Calculated properties

[r2SCAN meta-GGA] Co2Al2GaSi (Imma): atomic volume = 13.5 A^3/atom
[SCAN+rVV10] alpha-mercury(II) sulfide, -0.75% uniaxial strain along [0001]: atomic volume = 24.5 A^3/atom; vs experiment: unstrained HgS (P3221): volume = 23.55 Å³/atom (diffraction)